{"compound": "hcp Sc", "space_group": "P63/mmc", "expt.": "volume = 24.97 Å³/atom (diffraction)", "method": "r2SCAN", "volume [A^3/atom]": 25.0}
{"compound": "zinc-blende AlAs", "system": "-1% uniaxial strain along [111]", "expt.": "unstrained AlAs (F-43m): volume = 22.67 Å³/atom (diffraction)", "method": "PBEsol", "volume [A^3/atom]": 22.8}
{"compound": "bcc Rb", "expt.": "volume = 88.37 Å³/atom (77 K, diffraction)", "method": "PBE", "volume [A^3/atom]": 91.0}
{"compound": "PdRuGe", "space_group": "F-43m, No. 216", "method": "PBEsol", "volume [A^3/atom]": 15.6}
{"compound": "YAg", "space_group": "R-3m, No. 166", "expt.": "YAg (Pm-3m): volume = 23.70 Å³/atom (diffraction)", "method": "PBEsol", "volume [A^3/atom]": 23.0}
{"compound": "CuZn", "space_group": "Fd-3m, No. 227", "expt.": "CuZn (Pm-3m): volume = 12.77 Å³/atom (diffraction)", "method": "PBEsol", "volume [A^3/atom]": 12.4}
{"compound": "TaTiMo", "space_group": "I4mm, No. 107", "method": "SevenNet-0 (machine-learned potential)", "volume [A^3/atom]": 16.7}
{"compound": "anatase TiO2", "space_group": "I41/amd", "expt.": "volume = 11.36 Å³/atom (diffraction)", "method": "PET-OMat-S+D3(BJ) (machine-learned potential)", "volume [A^3/atom]": 11.5}
{"compound": "OsSe2", "space_group": "P42/mnm, No. 136", "expt.": "OsSe2 (Pa-3): volume = 17.52 Å³/atom (diffraction)", "method": "SevenNet-l3i5 (machine-learned potential)", "volume [A^3/atom]": 20.7}
{"compound": "Zn4Te3O", "space_group": "P-43m", "method": "PBEsol", "volume [A^3/atom]": 23.1}
{"compound": "LaAl2Ge2", "space_group": "P-3m1, No. 164", "system": "+2% uniaxial strain along [0001]", "expt.": "unstrained LaAl2Ge2 (P-3m1): volume = 22.43 Å³/atom (diffraction)", "method": "PBEsol", "volume [A^3/atom]": 22.1}
{"compound": "3C-SiC", "space_group": "F-43m", "system": "-1% uniaxial strain along [110]", "expt.": "unstrained SiC (F-43m): volume = 10.35 Å³/atom (diffraction)", "method": "PET-OMat-S (machine-learned potential)", "volume [A^3/atom]": 10.4}
{"compound": "LaB6", "space_group": "Pm-3m, No. 221", "expt.": "volume = 10.26 Å³/atom (diffraction)", "method": "PET-MAD-S 1.6 (machine-learned potential)", "volume [A^3/atom]": 10.4}
{"compound": "TiNiGe half-Heusler", "system": "at 6 GPa", "method": "PBEsol", "volume [A^3/atom]": 14.1}
{"compound": "antifluorite Na2Se", "space_group": "Fm-3m", "system": "at 3 GPa", "expt.": "Na2Se (Fm-3m) at ambient pressure: volume = 26.31 Å³/atom (diffraction)", "method": "PBEsol", "volume [A^3/atom]": 23.4}
{"compound": "wurtzite ZnO", "space_group": "P63mc", "expt.": "volume = 11.90 Å³/atom (293 K, diffraction)", "method": "LDA", "volume [A^3/atom]": 11.2}
{"compound": "antifluorite Li2Te", "system": "+1.2% uniaxial strain along [111]", "expt.": "unstrained Li2Te (Fm-3m): volume = 22.93 Å³/atom (diffraction)", "method": "PBE+D3", "remark": "doubtful", "volume [A^3/atom]": 17.1}
{"compound": "half-Heusler ScPdSb", "method": "PBEsol", "volume [A^3/atom]": 20.8}
{"compound": "GaAlP2", "space_group": "P3m1", "method": "r2SCAN", "volume [A^3/atom]": 20.6}
{"compound": "zinc-blende ZnS", "system": "at 2.5 GPa", "expt.": "ZnS (F-43m) at ambient pressure: volume = 19.84 Å³/atom (diffraction)", "method": "LDA", "volume [A^3/atom]": 18.2}
{"compound": "B2AsN", "space_group": "P-4m2, No. 115", "method": "PBE+SOC", "volume [A^3/atom]": 9.7}
{"compound": "cubic Laves phase YNi2", "expt.": "volume = 15.26 Å³/atom (diffraction)", "method": "revPBE", "volume [A^3/atom]": 15.5}
{"compound": "delafossite CuScO2", "space_group": "R-3m", "expt.": "volume = 12.75 Å³/atom (diffraction)", "method": "PBEsol", "volume [A^3/atom]": 12.6}
{"compound": "cubic K3Sb", "space_group": "Fm-3m, No. 225", "expt.": "volume = 38.29 Å³/atom (diffraction)", "method": "PET-OMAD-S (machine-learned potential)", "volume [A^3/atom]": 36.8}
{"compound": "RbYS2", "space_group": "R-3m", "expt.": "volume = 26.95 Å³/atom (302 K, diffraction)", "method": "LDA", "volume [A^3/atom]": 25.4}
{"compound": "zinc-blende CdTe", "space_group": "F-43m, No. 216", "system": "-0.5% biaxial strain in the (110) plane", "expt.": "unstrained CdTe (F-43m): volume = 34.01 Å³/atom (diffraction)", "method": "AM05+SOC", "volume [A^3/atom]": 34.6}
{"compound": "YZn", "space_group": "R-3m, No. 166", "expt.": "YZn (Pm-3m): volume = 22.90 Å³/atom (diffraction)", "method": "PBEsol", "volume [A^3/atom]": 21.8}
{"compound": "ordered Cd0.5Zn0.5S0.5Se0.5", "space_group": "P3m1, No. 156", "method": "PBE+D4", "volume [A^3/atom]": 24.2}
{"compound": "In2GaAs2Sb", "space_group": "I-4m2, No. 119", "method": "MACE-MPA-0 (machine-learned potential)", "volume [A^3/atom]": 29.8}
{"compound": "AlBN2", "space_group": "Cm, No. 8", "method": "LDA", "volume [A^3/atom]": 8.8}
{"compound": "wurtzite ZnTe", "space_group": "P63mc", "expt.": "volume = 27.59 Å³/atom (diffraction)", "method": "PET-OMAD-S+D3(BJ) (machine-learned potential)", "volume [A^3/atom]": 27.0}
{"compound": "Ta2NbN3", "space_group": "P-6m2", "method": "r2SCAN", "volume [A^3/atom]": 10.8}